{"formula": "cesium lanthanum tantalum oxide Cs2LaTa2O8", "sg": "P4/mmm", "case": "-0.8% [100] uniaxial strain", "xc": "PBE", "strain energy [meV atom⁻¹]": 0.681, "stress along the uniaxial loading direction (positive for tension) [GPa]": -1.394}
{"formula": "NaLaPI", "sg": "P4/mmm", "xc": "PET-OMat-S (machine-learned potential)", "volume [Å³/atom]": 30.4}
{"formula": "Ge4SiC3", "sg": "P3m1", "xc": "PBE", "mass per unit volume [g/cm3]": 4.962, "mean nearest-neighbor separation [angstrom]": 1.926, "a-axis length [angstrom]": 3.119, "cell length c [angstrom]": 14.08, "⟨d⟩ from the Si site to its 3 NNs [angstrom]": 1.884}
{"formula": "rock-salt tantalum carbide", "sg": "Fm-3m", "case": "+1.5% [111] uniaxial strain", "xc": "PBEsol", "theoretical band gap [eV]": 0.00}
{"formula": "NiSi3P4", "sg": "I-42m", "case": "at 4 GPa", "xc": "MACE-MPA-0 (machine-learned potential)", "remark": "without LO-TO splitting", "highest optical phonon frequency at Γ [cm⁻¹]": 430}
{"formula": "MgSiAs2 (magnesium silicon arsenide)", "sg": "R-3m", "case": "+3% (0001) biaxial strain", "xc": "PBEsol", "volume [Å³/atom]": 19.3}
{"formula": "MgCd2S2Se", "sg": "P3m1", "xc": "vdW-DF-cx", "theoretical band gap [eV]": 1.51}
{"formula": "V2Ni", "sg": "Fm-3m", "xc": "r2SCAN", "remark": "doubtful: it includes the strain energy of another functional's geometry", "heat of formation [eV/atom]": 0.50}
{"formula": "Ge2Ga2Te5", "sg": "P-3m1", "xc": "RPBE", "remark": "doubtful: it includes the strain energy of another functional's geometry", "heat of formation [eV/atom]": -0.08}
{"formula": "indium gallium antimonide In2GaSb3", "sg": "Imm2", "xc": "LDA", "mass per unit volume [g/cm3]": 5.813, "mean nearest-neighbor separation [angstrom]": 2.684, "a-axis length [angstrom]": 4.472, "b-axis length [angstrom]": 13.42, "cell length c [angstrom]": 6.329, "⟨d⟩ from the Sb site to its 4 NNs [angstrom]": 2.741}
{"formula": "K2CdSiSe4", "sg": "I-4", "case": "+0.5% uniaxial strain along [110]", "xc": "HSEsol", "theoretical band gap [eV]": 2.81}
{"formula": "CrPCl", "sg": "P3m1", "xc": "r2SCAN+rVV10", "net magnetization [μB per atom]": 0.67}
{"formula": "fcc calcium", "xc": "PBEsol", "electronic DOS in a window of about ±0.2 eV centered on the Fermi energy [states/eV per atom]": 1.138, "direction-averaged Drude plasma frequency [eV]": 4.493, "(ρλ)_avg over directions [10⁻¹⁶ Ω m²]": 10.90}
{"formula": "B2 cobalt aluminide", "case": "in the unit cell of CoFe", "lab value": "unstrained CoAl (B2, Pm-3m): Young's modulus 300 GPa (250 K)", "xc": "PBEsol", "electronic DOS in a window of about ±0.2 eV centered on the Fermi energy [states/eV per atom]": 0.457, "average vF [10⁵ m/s]": 3.230, "Voigt–Reuss–Hill shear modulus [GPa]": 134.8, "Young's modulus E in the Hill approximation [GPa]": 334.7, "elastic stiffness constant C11 [GPa]": 350.2, "elastic stiffness constant C12 [GPa]": 148.9}
{"formula": "MgAl2O4 spinel", "sg": "Fd-3m", "lab value": "highest zone-centre phonon 782 cm⁻¹ (cubic spinel, single crystal, Raman spectroscopy)", "xc": "PBEsol", "remark": "without LO-TO splitting", "highest optical phonon frequency at Γ [cm⁻¹]": 746}
{"formula": "Cu-Au-Ag compound Cu2AuAg", "sg": "Pmm2", "case": "-0.5% (001) biaxial strain", "xc": "PBE", "volume [Å³/atom]": 15.2}